Computed values

gamma′-TiCo3
functional: r2SCAN meta-GGA
largest atomic moment: 1.33 μB
magnetisation: 0.71 T
size of the spin polarisation at Fermi level: 93 %

EuNbF6 [#2]
functional: r2SCAN meta-GGA
remark: the magnetic order is undecided
largest atomic moment: 6.72 μB
magnetisation: 0.89 T
lead of parallel spins over the best other order: 4 meV per magnetic atom

GdCo2Ni2B [Cmm2]
functional: r2SCAN meta-GGA
remark: the magnetic order is undecided
largest atomic moment: 7.16 μB
magnetisation: 0.79 T
size of the spin polarisation at Fermi level: 63 %
lead of parallel spins over the best other order: -35 meV per magnetic atom

CuPt6S14 [#2]
functional: r2SCAN meta-GGA
remark: the magnetic order is undecided
largest atomic moment: 0.25 μB
magnetisation: 0.03 T
lead of parallel spins over the best other order: 0.0 meV per magnetic atom

GdCoC [#131]
functional: r2SCAN meta-GGA
largest atomic moment: 6.95 μB
magnetisation: 0.00 T
size of the spin polarisation at Fermi level: 0.0 %
lead of parallel spins over the best other order: -45 meV per magnetic atom

MoS3 [P21/m]
functional: r2SCAN+rVV10
largest atomic moment: 1.11 μB
magnetisation: 0.00 T
lead of parallel spins over the best other order: -104 meV per magnetic atom

Y5I [#164]
functional: r2SCAN meta-GGA
largest atomic moment: 0.28 μB
magnetisation: 0.06 T
size of the spin polarisation at Fermi level: 17 %
lead of parallel spins over the best other order: -49 meV per magnetic atom

GdGaGe [#187]
functional: r2SCAN meta-GGA
largest atomic moment: 7.13 μB
magnetisation: 0.00 T
size of the spin polarisation at Fermi level: 0.0 %
lead of parallel spins over the best other order: -25 meV per magnetic atom

PaGeTe [#129]
functional: r2SCAN meta-GGA
largest atomic moment: 0.67 μB
magnetisation: 0.00 T
size of the spin polarisation at Fermi level: 0.0 %
lead of parallel spins over the best other order: -11 meV per magnetic atom

CuMgO2 [#12]
functional: r2SCAN meta-GGA
largest atomic moment: 0.66 μB
magnetisation: 0.00 T
lead of parallel spins over the best other order: -8.2 meV per magnetic atom

L21 Co2FeSi
functional: r2SCAN meta-GGA
largest atomic moment: 3.10 μB
magnetisation: 1.59 T
size of the spin polarisation at Fermi level: 70 %
measured: ordered moment 2.6 μB (L2_1 full Heusler, for Fe, 300 K, XMCD at L2), saturation magnetisation 1.546 T (bulk)

LaPrMg4 [#129]
functional: r2SCAN meta-GGA
remark: 4f moments left out; the magnetic order is undecided
largest atomic moment: 0.10 μB
magnetisation: 0.02 T
size of the spin polarisation at Fermi level: 1 %
lead of parallel spins over the best other order: 4 meV per magnetic atom